r²SCANh run on sodium platinum sulfide (Na2PtS2) (space group Cmc21, No. 36) finished: atomic volume = 19.9 Å3/atom
r2SCAN run on beryllium indium sulfide (BeIn2S4) (space group Fd-3m, No. 227) finished: atomic volume = 19.8 Å3/atom
PBE run on ScV2B2O (space group Cmmm) finished: atomic volume = 10.0 Å3/atom
PBE run on mercury vanadium oxide (HgV2O6) (space group C2/m, No. 12) finished: atomic volume = 15.5 Å3/atom [measured: HgV2O6 (Pbca): volume 11.81 Å³/atom (diffraction)]